DFT results

Mg$_{2}$Zn$_{3}$O$_{5}$ (magnesium zinc oxide) (#12), +4.5% shear strain between [010] and [100]
functional: rigid-ion Morse (force field)
E(ε) − E(0): 6.763 meV atom⁻¹
shear stress τ: 5.216 GPa

WMo$_{3}$Te$_{8}$ (tungsten molybdenum telluride) (#25)
functional: rev-vdW-DF2
volume: 25.6 Å3/atom

InN (F-43m), +2% biaxial strain in the (111) plane
functional: PBE
volume: 16.4 Å3/atom
experiment: unstrained InN (P63mc): volume 15.39 Å³/atom (diffraction)

AlInB$_{2}$Sb$_{4}$ (#115), +2% biaxial strain in the (110) plane, other dimensions held
functional: PBE
average DOS within approximately ±0.4 eV of the Fermi level: 0.154 states/eV per atom
E(ε) − E(0): 8.350 meV atom⁻¹
average of the two in-plane principal stresses (tension taken as positive): 2.523 GPa